r2SCAN+D3(BJ) gives trigonal TeAs2 (space group P-3m1, No. 164) (uniaxial strain ∥ [1-100]: +1.5%) a strain energy per atom of 1.219 meV atom⁻¹ and a uniaxial normal stress (compression negative) of 1.129 GPa.
DFT-r2SCAN gives orthorhombic Li2HgGeS2Se2 (space group Fmm2, No. 42) (biaxially strained by -1% in the (001) plane) a calculated smallest direct gap of 1.614 eV.
DFT-r2SCAN gives KH2PO3Se (space group Cm) (+1.2% shear strain between [100] and [010]) an electron effective mass m* of 0.44 m0.
HSE06+D3(BJ) gives triclinic C14H16N2O6 (space group P-1, No. 2) (under 4 GPa) (remark: doubtful) an electron effective mass m* of 2.97 m0.
DFT-r2SCAN predicts that tetragonal W2Cu5Pt7Au2 (space group I-42m, No. 121) (at the lattice parameters of W2Cu5Pt7Ni2) has a nearest-neighbor distance averaged over all atoms of 2.651 Å and an avg. NN distance at the Au site (12 neighbors) of 2.692 Å.
PET-OMat-S (machine-learned potential) predicts that cubic NaMoF6 (space group Fm-3m, No. 225) has a volume of 19 Å^3/atom. Experiment gives NaMoF6 (Fm-3m) a volume of 17.19 Å³/atom (diffraction).
v2-sregTM predicts that tetragonal Fe2Ru9Cu (space group P4/mmm, No. 123) has a density of states within about 0.4 eV of the Fermi energy of 1.095 states/eV per atom, a spin polarization ratio near the Fermi energy of -2.70 % and a largest local magnetic moment (spin contribution) of 1.720 μ_B.
BLYP gives In6CN2 (space group C2/m) a density of states within about 0.2 eV of the Fermi energy of 0.243 states/eV per atom.
DFT-r2SCAN gives cubic Rb2LiCdF6 (space group Fm-3m, No. 225) (biaxially strained by -0.5% in the (001) plane) a volume of 15 Å^3/atom.
DFT-HSE06 predicts that tetragonal Mg2ZrRu4Ge (space group P4/mmm, No. 123) has a minimum optical phonon frequency ω_min at the Γ point (imaginary modes negative) of 106.2 cm⁻¹.
mBJ gives Rb2NiCl5 (space group I4mm) a directional harmonic mean hole mass ⟨1/mh*⟩⁻¹ of 2.247 m0 and a largest local magnetic moment (spin contribution) of 1.155 μ_B.
DFT-HSE06 predicts that alpha-Si3N4 ([0001], [11-20] shear strain component = +1.8%) has a calculated smallest direct gap of 6.200 eV, a strain energy per atom of 1.450 meV atom⁻¹ and a shearing stress of 2.472 GPa. In the lab, unstrained Si3N4 (P31c) shows an optical gap of 5.6 eV (powder, diffuse reflectance edge).